Within HSE06+D3, LaO<sub>4</sub>V [P2<sub>1</sub>/c] (remark: the highest of several in any direction) is found to have an ω<sub>LO</sub>(q → 0) of 984 cm-1.
Within r2SCAN+D3, AlB2-type B<sub>2</sub>Y is found to have an a of 3.286 Å and a cell parameter along the c axis of 3.851 Å. In the lab, it shows a = 3.304, c = 3.843 Å (polycrystal, X-ray diffraction).
Within vdW-DF-cx, GeO<sub>4</sub>Zn<sub>2</sub> [R-3] is found to have a V/N of 13.4 Å³/atom. Experimentally, it has a volume of 13.41 Å³/atom (diffraction).
Within r2SCAN+D4, tetragonal zircon BiO<sub>4</sub>V [I4<sub>1</sub>/amd] is found to have a bulk modulus B of 128 GPa. In experiments on BiO4V (C2/c), the bulk modulus is 150 GPa.
B2 TiRu [Pm-3m] was studied in revPBE+D3, where its V/N equals 13.9 Å³/atom. When it is measured, the volume is 14.42 Å³/atom (diffraction).
KVO3 [Pbcm] was studied in HSEsol, where its high-frequency dielectric constant equals 3.00.
parascandolaite (F<sub>3</sub>KMg) was studied in DFT-LDA, where its V/N equals 11.9 Å³/atom. As measured, it has a volume of 12.70 Å³/atom (diffraction).
cassiterite (O<sub>2</sub>Sn) was studied in vdW-DF2, where its C<sub>33</sub> equals 333 GPa, its C<sub>44</sub> equals 77.9 GPa and its C<sub>66</sub> equals 165 GPa. When it is measured, the C33 is 449.6 GPa (single crystal), the C44 is 103 GPa (single crystal, ultrasonic pulse superposition) and the C66 is 207.4 GPa (single crystal).
As<sub>2</sub>Fe<sub>2</sub>Sr [I4/mmm] was studied in PBE+U, where its calculated band-gap energy equals 0.38 eV.
K2Ce(PO4)2 [I41/amd] was studied in vdW-DF2, where its formation energy per atom equals -2.73 eV/atom.
PtHg [P4/mmm] was studied in AM05, where its formation energy per atom equals -0.02 eV/atom.
Cs3Bi2Br9 [P-3m1] (on the r2SCAN+rVV10 structure) was studied in r2SCAN+rVV10 with independent particles and HSE06's gap, where absorption reaches 1 per μm, where its calculated opt. band gap equals 3.19 eV. Experiment gives it an optical gap of 2.58 eV (layered vacancy-ordered triple perovskite, powder, 300 K, diffuse reflectance).